First-principles data

1. LiNiTiO₄ (space group Imma): r2SCAN+U bulk modulus 129 GPa
2. ScRuB₂ (space group Pnma): r2SCAN energy of formation -0.76 eV per atom
3. crednerite CuMnO₂: Boltzmann equation in r2SCAN share of the lattice thermal conductivity that is tunnelling between modes at 300 K by the Boltzmann equation in r2SCAN 0.55 %, mean width of the phonons, as a share of their frequency, in r2SCAN at 300 K 1.9 %
4. LaZrIr (space group P4/nmm): PBEsol volume 24.1 Å³ per atom
5. Ru₃ZnSi₂ (space group P3̄m1): Meep, on r2SCAN contrast of the mask's dense lines 99.9 %, mask's difference in best focus between two pitches 13.1 nm
6. Pd₃Bi₂S₂ (space group I2₁3): r2SCAN+rVV10 shear modulus 17 GPa, Young's modulus 47 GPa
7. PbSb₂Te₄ (space group R3̄m), temperature: 900: scattering in proportion to the density of states in r2SCAN with spin-orbit coupling Seebeck coefficient without doping at 900 K, with scattering in proportion to the density of states -51 μV/K
8. CuRuO₄ (space group Pnc2): r2SCAN energy of formation -0.85 eV per atom
9. GaAl3As4 (space group P-43m): HSEsol computed band gap 1.89 eV [measured: Ga0.25Al0.75As (alloy, F-43m): band gap = 2.0 eV (300 K, indirect, Schottky barrier photoresponse)]
10. dreyerite (BiVO₄): HSE06 (remark: without LO-TO splitting) top optical phonon 904 cm⁻¹ [measured: highest zone-centre phonon = 858 cm⁻¹ (Raman)]
11. Ag4Hg (space group I4/m): r2SCAN, with independent particles film's extinction coefficient k at 248 nm 1.56, film's refractive index n at 248 nm 1.15
12. Mg₁₄AlBi (space group P6̄m2): r2SCAN density 2.66 g/cm³, energy above competing phases 47 meV/atom, cohesive energy 1.87 eV/atom, states at Fermi level 0.35 per eV per atom